Computed values

Formula	Space group	Case	Method	Remark	Calculated minimum direct energy gap [eV]	experimental value
tetragonal BaCuSeF(1 0 0) slab	P4/nmm, no. 129	4.2 Å thin film	HISS+SOC	-	2.307	bulk BaCuSeF (P4/nmm): band gap = 3.0 eV (optical measurement)
hexagonal Y2NiAs2(11-20) slab	P6_3/mmc, no. 194	8.1 Å thin film	r²SCAN+rVV10	-	0.220	-
YbZn2As2	P-3m1	-	HISS	doubtful	1.159	-
tetragonal Li4SSe(1 0 1) slab	P4/mmm, no. 123	10.0 Å thin film	DFT-LDA	-	3.219	-